First-principles data

TiGeSi2O8 (P3m1, No. 156)
functional: MACE-MPA-0 (machine-learned potential)
remark: without LO-TO splitting
highest phonon wavenumber at q = 0 (without LO–TO splitting): 1121 1/cm

EuCd2Ag3 (Cmmm, No. 65)
functional: DFT-PBEsol
mean atomic volume: 22 Å^3/atom

ordered W0.5Mo0.5O3 (P4cc, No. 103), biaxial ε∥ = -0.8%, (001) plane
functional: MACE-MPA-0 (machine-learned potential)
softest optical mode frequency at q = 0 (negative if unstable): -48.67 1/cm

Ge2InBiTe5 (P3m1, No. 156)
functional: DFT (LDA)
calculated electronic band gap: 0.0 eV

tetragonal BaTiO3 (P4mm, No. 99), +1% strain along [100], no Poisson relaxation
functional: DFT-HSE06
calculated electronic band gap: 3.3 eV
measured: unstrained BaTiO3 (P4mm): band gap = 3.23 eV

C40 TiSi2 (P6_222, No. 180)
functional: PET-OMAD-S (machine-learned potential)
mean atomic volume: 14 Å^3/atom
measured: TiSi2 (Fddd): volume = 14.14 Å³/atom (diffraction)

β-Si3N4
functional: PBE+D2
formation energy: -1.2 eV atom⁻¹
measured: formation enthalpy = -828 kJ/mol (powder, 298.15 K, fluorine combustion calorimetry)

CrMoO6 (P4212)
functional: DFT (LDA)
remark: without LO-TO splitting
highest phonon wavenumber at q = 0 (without LO–TO splitting): 1037 1/cm

BaCaTi2O6 (Fm-3m, No. 225), biaxial ε∥ = +0.75%, (111) plane
functional: DFT-r2SCAN
calculated electronic band gap: 2.2 eV

LiAg (Pm-3m, No. 221), in the unit cell of MgAg
functional: DFT-PBE
mean NN distance: 2.887 Å
⟨d⟩ from the Li site to its 8 NNs: 2.887 Å

Al6P3AsSb2 (Pm)
functional: DFT-PBEsol
remark: doubtful
effective mass of electrons: 0.34 m₀

baddeleyite TiO2, biaxial ε∥ = -0.8%, (001) plane
functional: DFT-PBEsol
unit-cell edge length a: 4.745 Å
b: 4.828 Å
unit-cell edge length c: 5.030 Å
ρ_calc: 4.670 g/cm3
mean NN distance: 1.903 Å
shortest O–neighbor distance in the first coordination shell: 1.860 Å
measured: unstrained TiO2 (akaogiite, P21/c): density = 4.72 g/cm³

w-BN, uniaxial strain ∥ [1-100]: -2.4%
functional: DFT (LDA)
calculated Eg^dir: 8.225 eV
measured: BN (hexagonal (layered), P63/mmc): smallest direct gap = 6.42 eV (film, 300 K, photocurrent excitation spectroscopy)

Sc2Ge2Te5 (P-3m1, No. 164), biaxial ε∥ = -1.6%, (0001) plane
functional: rev-vdW-DF2
mean atomic volume: 28 Å^3/atom

ordered AlAs0.5Sb0.5 (P-4m2, No. 115), biaxial ε∥ = +3%, (001) plane
functional: LAK
strain energy: 15.13 meV atom⁻¹
average in-plane normal stress (+ tensile, − compressive): 2.880 GPa

β-HGaO2 (Pmn2_1, No. 31)
functional: HSE06@PBE
calculated electronic band gap: 5.0 eV
measured: HGaO2 (Pnma): band gap = 4.9 eV (nanostructure, UV-vis absorption)